Be$_{4}$B$_{6}$O$_{12}$S in I$\bar{4}$3m by r²SCAN → mass density 2.94 g cm⁻³, decomposition energy ΔE$_{d}$ (compound minus competing phases) -47 meV per atom, atomization energy per atom 6.51 eV/atom
GaCdAsS in I2$_{1}$2$_{1}$2$_{1}$ by r²SCAN+rVV10 → mass density 5.07 g cm⁻³, decomposition energy ΔE$_{d}$ (compound minus competing phases) 71 meV per atom, atomization energy per atom 3.17 eV/atom
LaSbSiO6 in P6322, temperature: 300 by r²SCAN → lattice thermal conductivity along [001] at 300 K obtained by solving the BTE with r2SCAN force constants 10.29 W/m-K
tin oxide (Sn$_{23}$O$_{44}$) in P2/m by r²SCAN → net magnetization 0.00 μB/atom
magnesium niobium oxide (MgNb$_{2}$O$_{4}$) in Pmma by r²SCAN+rVV10 → cell volume per atom 11.0 Å3/atom
WFeSrBaO$_{6}$ in C2 by r²SCAN+U → highest magnetic moment on any atom 3.45 μB, saturation magnetic polarisation J$_{s}$ 0.00 T, ferromagnetic stabilization energy relative to the lowest competing magnetic order -9 meV per magnetic atom
AlPbAsO$_{6}$ in P312 by r²SCAN+rVV10 → net magnetization 0.00 μB/atom
ZrVSn in I4/mmm by r²SCAN → heat of formation -0.40 eV/atom
Pd-Cu-Ga compound Pd$_{2}$CuGa in I4/mmm by PBEsol → shear modulus G 63 GPa, Young's modulus 171 GPa
Ta-Zn-Al compound Ta$_{3}$Zn$_{2}$Al$_{10}$ in C2/m by r²SCAN, from the optical spectrum → intraband plasma frequency 3.01 eV
CrGa$_{5}$Mn$_{4}$Li$_{5}$Te$_{15}$ in Cm by r²SCAN → cell volume per atom 30.4 Å3/atom
MoBO₃ in P6₃/m by r²SCAN+U → mass density 4.39 g cm⁻³, decomposition energy ΔE$_{d}$ (compound minus competing phases) 139 meV per atom
lithium vanadium oxide (Li$_{3}$VO$_{4}$) in I$\bar{4}$2m by r²SCAN+U → shear modulus G 39.1 GPa, Young's modulus 99.1 GPa
cesium lead oxide (Cs$_{2}$Pb$_{2}$O$_{3}$) in I2$_{1}$3 by r²SCAN → heat of formation -1.39 eV/atom
3R-WS2 in R3m by r²SCAN+D4 → calculated ΔE (lowest direct gap − fundamental gap, free-standing 1L) 0.00 eV, isolated-layer ionization energy IE (work function if metallic) 5.93 eV, ΔE$_{vac}$ across an isolated layer 0.00 eV, calculated band gap increase from bulk to freestanding monolayer 0.75 eV, areal magnetization of an isolated monolayer 0 μB per nm²
MgAg$_{2}$GeTe$_{4}$(001) surface in I$\bar{4}$ by r²SCAN+rVV10 (remark: may be polar) → surface energy 0.48 J/m2
Ti$_{3}$ZnBi$_{2}$Sr$_{2}$O$_{12}$(221) surface in Cmm2 by r²SCAN (remark: may be polar) → surface energy 1.05 J/m2
delafossite CuScO2 in R-3m, temperature: 300, grain: 20 by r²SCAN+U → lattice thermal conductivity along the most conductive direction at 300 K (BTE, r2SCAN+U) 32.39 W/m-K, average lattice thermal conductivity of the isotopically pure crystal at 300 K (BTE, r2SCAN+U) 24.96 W/m-K, relative weight of four-phonon processes in the scattering of heat-conducting phonons at 300 K (r2SCAN+U Boltzmann transport) 18.3 %, phonon mean free path at 50% cumulative lattice thermal conductivity at 300 K (BTE, r2SCAN+U) 60.7 nm, κ$_{L}$ along a at 300 K (BTE, r2SCAN+U) 20.50 W/m-K, b-axis lattice thermal conductivity κ$_{l}$ at T = 300 K from Boltzmann transport theory at the r²SCAN+U level 20.50 W/m-K
NbHfONS$_{2}$ in P2$_{1}$ by r²SCAN+rVV10 → cell volume per atom 14.7 Å3/atom
BeCs$_{2}$GeTe$_{4}$ in Cc by Boltzmann equation in r²SCAN+rVV10 → relative coherence contribution to the lattice thermal conductivity at 300 K (BTE, r2SCAN) 25.98 %, lattice thermal conductivity anisotropy ratio κ$_{max}$/κ$_{min}$ at 300 K (BTE, r2SCAN) 2.58, lowest principal lattice thermal conductivity at 300 K from the phonon Boltzmann equation with r2SCAN force constants 0.24 W/m-K, mean relative spectral width of the phonon modes at 300 K from Boltzmann transport theory at the r²SCAN level 2.74 %, direction-averaged lattice thermal conductivity κ$_{L}$ at 300 K from dispersion-corrected r2SCAN 0.49 W/m-K
copper oxide (Cu$_{2}$O$_{3}$) in R$\bar{3}$c by r²SCAN+U → cell volume per atom 9.4 Å3/atom
gallium zirconium nitride (GaZr$_{4}$N$_{3}$) in P6$_{3}$/mmc by phonons alone in r²SCAN, at 300 K → electron λ$_{mfp}$ (300 K, r2SCAN, any SOC correction applied) 5.8 nm, ρ$_{ph}$(300 K) 48.54 micro-ohm cm
SrCs$_{2}$SiS$_{4}$ in P2$_{1}$/c, temperature: 300 by HSE06 → lattice thermal conductivity along the most conductive direction at 300 K from the Boltzmann transport equation with HSE06 0.45 W/m-K, isotropic average of κ$_{l}$ at 300 K in the absence of isotopic disorder (HSE06 Boltzmann transport calculation) 0.38 W/m-K, fractional four-phonon scattering rate Γ$_{4}$/Γ$_{tot}$ of heat-carrying phonons at 300 K from the HSE06 Boltzmann transport equation (BTE) 13.2 %, phonon mean free path at 50% cumulative lattice thermal conductivity at 300 K (BTE, HSE06) 7.5 nm, lattice thermal conductivity along the a axis at 300 K from the Boltzmann transport equation with HSE06 0.33 W/m-K, κ$_{L}$ along b at 300 K (BTE, HSE06) 0.36 W/m-K
YMn2H in C2 by r²SCAN → highest magnetic moment on any atom 3.01 μB, saturation magnetic polarisation J$_{s}$ 0.00 T, ferromagnetic stabilization energy relative to the lowest competing magnetic order -286 meV per magnetic atom
nickel palladium oxide (Ni$_{3}$PdO$_{8}$) in R$\bar{3}$m by r²SCAN → heat of formation -0.76 eV/atom
Mg-Cu compound Mg$_{2}$Cu in Fddd by r²SCAN → shear modulus G 34 GPa, Young's modulus 86 GPa
potassium lanthanum nickel phosphide (KLaNi$_{4}$P$_{4}$) in P4/nmm by r²SCAN, from the Fermi surface → ⟨ħω_p⟩ 3.99 eV
AcBr$_{2}$F in R3m by Boltzmann equation in r²SCAN+rVV10 → relative coherence contribution to the lattice thermal conductivity at 300 K (BTE, r2SCAN) 1.00 %, ratio of the largest to the smallest principal lattice thermal conductivity at 300 K in r2SCAN with van der Waals interactions 5.9, lowest principal lattice thermal conductivity at 300 K from the phonon Boltzmann equation with r2SCAN force constants 0.79 W/m-K, r2SCAN+vdW average phonon linewidth-to-frequency ratio at 300 K 1.7 %, average κ$_{L}$ at 300 K (BTE, r2SCAN) 3.37 W/m-K
indium gallium tin oxide (InGa$_{2}$SnO$_{6}$) in Pnnm by r²SCAN → bulk modulus K 184 GPa
Ru-Sn compound RuSn$_{2}$ in Cmce by r²SCAN → cell volume per atom 20.8 Å3/atom [measured: RuSn2 (I4/mcm): volume = 19.37 Å³/atom (diffraction)]
MoSi$_{12}$As$_{6}$ in R$\bar{3}$ by HSE06 → calculated band gap 0.00 eV
Hf$_{4}$Cr$_{3}$Ag$_{2}$Si$_{3}$O$_{24}$ in R32 by r²SCAN (remark: without LO-TO splitting) → highest Γ-point phonon frequency 1087 1/cm